Computed values

1. L12 Al3Ta, with the lattice vectors of TaIr3: PBE min. optical phonon freq. at Γ (imag. as negative) 210.5 cm^-1
2. CSi5 (P3m1): LDA volume per atom 16.3 Å³/atom
3. Ge5SiN8 (I-4), -3% biaxial strain in the (001) plane: MACE-MPA-0+D3(BJ) (machine-learned potential) volume per atom 10.9 Å³/atom
4. tungsten nickel phosphide WNiP2 (P-3m1): PET-OMat-S (machine-learned potential) volume per atom 13.7 Å³/atom
5. Cd2ZnS3 (C2): PBE hole effective mass m_h* harmonically averaged over directions 0.335 m_0
6. Sn2SiGeO8 (Cmmm), under 8 GPa: PBEsol conduction-band effective mass 0.25 m_0
7. antifluorite Li2Te, -3% [001] uniaxial strain: PBEsol (remark: without LO-TO splitting) highest-frequency Γ mode without LO–TO splitting 328 cm^-1
8. intermetallic LiAg7 (Fm-3m): GFN1-xTB (tight binding) B_0 95 GPa
9. zinc-blende GaN, +2.4% [001] uniaxial strain: Tersoff (force field) strain energy E_s 3.322 meV per atom, uniaxial stress (+ tensile, − compressive) 3.971 GPa
10. Al3In3N5P (P3m1), +2.4% equibiaxial strain in (0001), other strain components zero: r2SCAN near-Fermi-level density of states (DOS, window half-width ≈ 0.4 eV) 0.073 states/eV per atom, mean in-plane stress σ_∥ (positive = tensile) 6.627 GPa
11. platinum palladium nickel germanide PtPdNi2Ge4 (Pm): PBEsol volume per atom 14.6 Å³/atom
12. PbSi5C3Ge3 (P3m1): GFN1-xTB (tight binding) near-Fermi-level density of states (DOS, window half-width ≈ 0.4 eV) 0.092 states/eV per atom
13. Pb3ZrTi2O9 (Pmm2), +1% biaxial strain in the (001) plane: r2SCAN (remark: doubtful) hole effective mass m_h* harmonically averaged over directions 0.557 m_0
14. tantalum niobium nitride TaNbN2 (P-6): PET-OMat-S (machine-learned potential) min. optical phonon freq. at Γ (imag. as negative) 157.6 cm^-1
15. zinc hafnium oxide ZnHfO3 (Cm): r2SCAN conduction-band effective mass 0.40 m_0
16. yttrium niobium oxide YNbO4 (P21): PBE formation energy -3.11 eV per atom
17. intermetallic PdNi5Al6 (C2/m), under biaxial strain of +0.75% in the (010) plane: PBEsol volume per atom 12.2 Å³/atom
18. cristobalite-like BPO4, -1% [110] uniaxial strain: PBE volume per atom 10.9 Å³/atom [lab value: unstrained BPO4 (I-4): volume = 10.38 Å³/atom (diffraction)]
19. copper oxide Cu2O (Pn-3m), under biaxial strain of +3% in the (111) plane: LDA (remark: doubtful: it includes the strain energy of another functional's geometry) strain energy E_s 13.46 meV per atom
20. intermetallic Li2Pt7Pd7 (Cm), under biaxial strain of +0.8% in the (010) plane: AM05 near-Fermi-level density of states (DOS, window half-width ≈ 0.4 eV) 1.102 states/eV per atom
21. B2 RuTa: PBE formation energy -0.26 eV per atom
22. K3SbCl6 (Fm-3m): MACE-MPA-0 (machine-learned potential) volume per atom 35.9 Å³/atom
23. indium gallium antimonide InGaSb2 (P3m1): PET-MAD-S 1.6+D3(BJ) (machine-learned potential) G_H 24.66 GPa, Hill-averaged Young's modulus 62.81 GPa, elastic stiffness coefficient c11 80.94 GPa, elastic stiffness coefficient c12 31.50 GPa, elastic stiffness coefficient c13 23.11 GPa, elastic stiffness coefficient c33 98.74 GPa
24. lead zinc oxide PbZnO2 (P4/nmm): PBE0 theoretical band gap 2.41 eV